Calculated properties

MnSbOF3 (space group P-1)
functional: r²SCAN+rVV10
volume per atom: 14.9 Å^3/atom

KLuO2 (space group R-3m)
functional: r²SCAN+rVV10
ΔEf: -3.08 eV atom⁻¹

trigonal kalsilite (AlKSiO4)
functional: PBE
crystallographic density Dx: 2.51 g cm⁻³
energy above the convex hull of competing phases: -43 meV atom⁻¹
cohesive energy of the solid: 5.82 eV atom⁻¹
experiment: AlKSiO4 (kaliophyllite): density = 2.61 g/cm³ (specific gravity)

RuGdSiH (space group P4/nmm)
functional: r²SCAN
ΔEf: -0.82 eV atom⁻¹

TcNiAc2O6 (space group P4/mmm)
functional: r²SCAN+U
crystallographic density Dx: 9.15 g cm⁻³
energy above the convex hull of competing phases: 15 meV atom⁻¹

InFeBr3 (space group Pnma)
functional: r²SCAN+U+rVV10
net magnetization: 0.00 μB per atom

Co4MnMg (space group F-43m)
functional: PBE
ΔEf: 0.03 eV atom⁻¹

monoclinic Cu2GeS3
functional: HSE06
theoretical minimum direct band gap: 1.20 eV
experiment: band gap = 1.59 eV (exciton photoluminescence)

Li3Ag2FeCl8 (space group P-3m1)
functional: r²SCAN+U
ΔEf: -1.31 eV atom⁻¹

Ca2ZrTeO6 (space group P21)
functional: r²SCAN
crystallographic density Dx: 4.76 g cm⁻³
energy above the convex hull of competing phases: 129 meV atom⁻¹
cohesive energy of the solid: 5.66 eV atom⁻¹

ThGdN2 (space group I4_1/amd)
functional: r²SCAN
crystallographic density Dx: 10.56 g cm⁻³
cohesive energy of the solid: 6.65 eV atom⁻¹
DOS at the Fermi level: 0.28 per eV per atom

NaGdTiGeO6 (space group Pc)
functional: r²SCANh
theoretical E_gap: 4.43 eV

ULu3N4 (space group I4/mmm)
functional: r²SCAN
net magnetization: 0.00 μB per atom

Mn2Ca4As2Se3 (space group P-3m1)
functional: r²SCAN+rVV10
maximum local moment m_max: 4.02 μB
saturation magnetisation μ_0M_s: 0.00 T
E(lowest non-FM order) − E(FM): -335.8 meV per magnetic atom

SrB2C2 (space group I4/mcm), no spin
functional: r²SCAN
ΔEf: -0.37 eV atom⁻¹

Eu2UP3 (space group Immm)
functional: r²SCAN
crystallographic density Dx: 7.07 g cm⁻³
energy above the convex hull of competing phases: 2 meV atom⁻¹
cohesive energy of the solid: 4.75 eV atom⁻¹
DOS at the Fermi level: 1.32 per eV per atom